Computed values

According to HSE06@PBE, a sheet of SnS (on the lattice of SnSe) has a computed minimum direct band gap of 1.876 eV.
According to HSE06@PBE, a sheet of GeBi2Te4 (-1% uniaxial strain in its plane, at right angles to a shortest lattice vector) has a computed minimum direct band gap of 0.992 eV.
According to GLLB-SC, zinc lead oxide (ZnPbO<sub>2</sub>) (P4mm, #99) (+1.6% axial strain in the [110] direction) has a computed minimum direct band gap of 3.608 eV.
According to HSE06@PBE, a sheet of HfSSe (+2.4% biaxial strain in its plane) has a computed minimum direct band gap of 2.682 eV.
At the HSE06 level, cesium hexafluorotitanate(IV) (P-3m1, #164) (+2.4% axial strain in the [1-100] direction) shows a computed minimum direct band gap of 7.107 eV.
At the HSE06@PBE level, MgSbF5 (P21/c) (+1.6% biaxial strain in the (010) plane) shows a computed minimum direct band gap of 5.644 eV.
At the GW (G0W0@PBE) level, cubic hafnium(IV) oxide (Fm-3m, #225) shows a computed minimum direct band gap of 5.082 eV. As measured, HfO2 (phase not stated) has a smallest direct gap of 5.9 eV.
According to HSE06@PBE, lead zirconium tin oxide (Pb<sub>2</sub>ZrSnO<sub>6</sub>) (P4/mmm, #123) has a computed minimum direct band gap of 3.569 eV.
At the HSE03 level, ordered In<sub>0.2</sub>Ga<sub>0.6</sub>Al<sub>0.2</sub>P (R3m, #160) (+0.75% isotropic strain within the (0001) plane) shows a computed minimum direct band gap of 1.816 eV.
According to HSE06, 1T-ZrSe2 (P-3m1) has a computed minimum direct band gap of 1.794 eV. Experimentally, it has a smallest direct gap of 1.61 eV.
According to GFN1-xTB (tight binding), ordered Hf<sub>0.25</sub>Ti<sub>0.75</sub>O<sub>2</sub> (Cm, #8) (-1.2% isotropic strain within the (010) plane) has a computed minimum direct band gap of 1.991 eV.
At the PBE level, a freestanding sheet of stannic sulfide (strained +0.75% along both in-plane axes) shows a computed minimum direct band gap of 1.799 eV.
At the LDA level, scandium indium gallium oxide (ScInGa<sub>2</sub>O<sub>6</sub>) (P-3m1, #164) (+2% isotropic strain within the (0001) plane) shows a computed minimum direct band gap of 2.174 eV.
According to r²SCAN0, GeTiO<sub>4</sub> (Cmmm, #65) has a computed minimum direct band gap of 3.921 eV.
According to PBE0@PBE, ordered Hf<sub>0.5</sub>Zr<sub>0.5</sub>S<sub>2</sub> (P-3m1, #164) has a computed minimum direct band gap of 3.256 eV.
At the r²SCAN level, a sheet of SnPt2S2Te3Se (+1.2% uniaxial strain along a shortest lattice vector) shows a computed minimum direct band gap of 1.482 eV.